Formula  Symmetry  System  Method  Remark  Result  experimental value
lithium zinc gallium oxide (LiZn₂GaO₄)  I4̄2m  -  r²SCAN  -  volume 11 Å³ per atom  -
hafnium tungsten molybdenum silicide (HfW₂MoSi₄)  Pm  -  PBEsol  -  bulk modulus K 214 GPa  -
cesium platinum selenide (Cs₂Pt₃Se₄)  Fmmm  -  PBEsol  -  Voigt–Reuss–Hill shear modulus 8.47 GPa; Young's modulus (Voigt–Reuss–Hill average) 22.40 GPa; Hill-averaged Poisson ratio 0.322; longitudinal sound velocity vl (polycrystalline) 2.077 km s⁻¹; aggregate shear-wave velocity VS 1.064 km s⁻¹  -
barium hafnium zirconium oxide (Ba₃HfZr₂O₉)  P3̄m1  -  PBEsol  -  direction-averaged optical dielectric constant 4.878; static refractive index n(0) averaged over directions 2.209; optical birefringence (extraordinary minus ordinary) 0.000  -
Rb₂LuGaBr₃Cl₃  P1  -  PBEsol  -  ΔHf -1.8 eV/atom  -
In2AlBAs4  Amm2  at 4 GPa  r²SCAN  -  volume 22 Å³ per atom  -
cesium potassium palladium carbide (CsKPdC₂)  P3m1  -  mBJ  -  calculated minimum direct energy gap 2.214 eV  -
KRb₃Cl₄F₄  Amm2  -  HSE06  -  calculated minimum direct energy gap 4.768 eV  -
Pt-In compound Pt₃In₄  R3̄m  -  r²SCAN  -  ΔHf -0.5 eV/atom  -
yttrium gallium fluoride (YGaF₆)  Fm3̄m  +2% biaxial strain parallel to (001), zero out-of-plane strain  HSE06+BSE  -  EB of the lowest-lying direct exciton 2.294 eV; lowest optically allowed excitonic transition energy 6.864 eV; RI at 589 nm (incl. excitons) 1.487  -
ordered Mo₀.₇₅W₀.₂₅N  P6̄m2  [112̄0] axis strained uniaxially by +1.6%  r²SCAN  -  volume 10 Å³ per atom  -
rubidium aluminum fluoride (Rb₂AlF₆)  P3̄m1  -  BEEF-vdW  -  electronic DOS in a window of about ±0.2 eV centered on the Fermi energy 1.704 states/eV per atom  -
barium silver silicide (BaAg₂Si₂)  I4/mmm  -  rev-vdW-DF2  -  calculated energy band gap 0.0 eV  -
kesterite Ag₂ZnSiS₄  -  +1.6% [110] uniaxial strain, lateral dimensions fixed  SCAN+rVV10  -  calculated energy band gap 1.9 eV  unstrained Ag2ZnSiS4 (Pc): optical gap = 3.28 eV (at an unstated temperature, by diffuse reflectance spectroscopy)
calcium hafnium oxide (Ca₃Hf₂O₇)  I4/mmm  -  LDA  doubtful: it includes the strain energy of another functional's geometry  ΔHf -3.5 eV/atom  -
dry ice (CO₂)  -  under an applied pressure of 4 GPa  DD-RSH-CAM  -  calculated energy band gap 12.4 eV  -
gallium oxide (GaO)  Imm2  [010] axis strained uniaxially by -0.5%  revPBE0  -  calculated energy band gap 3.6 eV  -
Sn₃Ge₂Pb₇  Cm  -  HSE06  -  calculated energy band gap 0.0 eV  -
VIr3  P63/mmc  -  r²SCAN  -  phonon-limited in-plane resistivity ρab at 300 K 14.05 uOhm cm; phonon contribution to the c-axis resistivity at 300 K 9.307 uOhm cm; EPC constant λ 0.252; electron mean free path λ (300 K) 12.99 nm  -
MgBe₄S₂Se₃  Imm2  -  r²SCAN  -  ΔHf -1.1 eV/atom  -
sodium lithium bismuth chloride (NaLi₂BiCl₆)  R3  -  PET-OMat-S (machine-learned potential)  -  volume 24 Å³ per atom  -
Y-Ni-Sn compound YNi₄Sn  Cmmm  -  rVV10  -  ΔHf -0.4 eV/atom  -
Ni-Au-Cd compound NiAu₄Cd  P4/mmm  -  r²SCAN  -  electronic DOS in a window of about ±0.2 eV centered on the Fermi energy 0.436 states/eV per atom  -
Sc-Pd-Cu-Au compound Sc₂Pd₂CuAu  Amm2  keeping the Sc₂Pd₂AgAu lattice  r²SCAN  without LO-TO splitting  maximum zone-center phonon frequency (no LO-TO splitting) 233 cm-1  -